Calculated properties

When TlYbI3 [R-3, No. 148] is calculated with hybrid DFT (HSE06), the calculated E_g^dir is 3.02 eV.
When V2SIBr [P2/m, No. 10] is calculated with r²SCAN+rVV10, the calculated E_g^dir is 1.73 eV.
When CuGaBr4 [P-42c, No. 112] is calculated with hybrid DFT (HSE06), the calculated E_g^dir is 3.31 eV.
When Ag3WO3F3 [R3, No. 146] is calculated with hybrid DFT (HSE06), the calculated E_g^dir is 3.64 eV.
We ran hybrid DFT (HSE06) on LuBiO3 [Pnma, No. 62] and found that its calculated E_g^dir is 3.62 eV.
We ran hybrid DFT (HSE06) on Cu4TiSe4 [P-43m] and found that its calculated E_g^dir is 2.28 eV. In experiments on it, the smallest direct gap is 1.35 eV (cubic, Cu-disordered, powder, UV-Vis spectrophotometry).
We ran hybrid DFT (HSE06) on LaHfO2N [Ima2, No. 46] and found that its calculated E_g^dir is 3.58 eV. Experimentally, LaHfO2N (Pnma) has a band gap of 3.35 eV.
We ran DFT (r2SCAN) on NaMn2O4 [Pnma] and found that its calculated E_g^dir is 0.77 eV.
When Bi6MgZr6F44 [F-43m, No. 216] is calculated with PBE0, the calculated E_g^dir is 7.73 eV, the calculated band gap with SOC is 6.67 eV, the crystallographic density D_x is 4.12 g cm⁻³ and the E_compound − E_competing phases is 30 meV atom⁻¹.
We ran hybrid DFT (HSE06) on BaNb2V2O11 [R-3m, No. 166] and found that its calculated E_g^dir is 3.58 eV.
When Ba2CoF6 [I4/mmm, No. 139] is calculated with r²SCAN+U, the calculated E_g^dir is 3.83 eV.
We ran r²SCAN+U on TaMo2O6 [Pc, No. 7] and found that its calculated E_g^dir is 1.16 eV.